Calculated properties

compound  symmetry  functional  cell volume per atom [Å³/atom]  observed
Ag₂CuRhF₆  P2₁/c, monoclinic  r²SCAN  13  -
Pd₃BiTe  P2/m, monoclinic  r²SCAN  22  -
Na₂Ni(NH₃)₂(NH₂)₄  I4/m, tetragonal  r2SCAN+rVV10  9  -
La₃Al₄Si₄  Immm, orthorhombic  r²SCAN  21  -
RbAgYCl₅  C2/c, monoclinic  r2SCAN+rVV10  30  -
SrTcMnP2  I-4m2  r²SCAN  19  -
HgBi₂  P3̄m1, trigonal  r2SCAN+rVV10  32  -
CdC₁₀N₂H₈I₂  Cmmm, orthorhombic  r2SCAN+rVV10  14  volume = 13.98 Å³/atom (270 K, diffraction)
CdAl₂Te₃Se  P1, triclinic  r2SCAN+rVV10  31  -
LaHgGe  C2/m  r²SCAN  26  -
C8H14AgNO5S  P-1  r2SCAN+rVV10  9  -
Pd14CuTe  Amm2  r²SCAN  15  -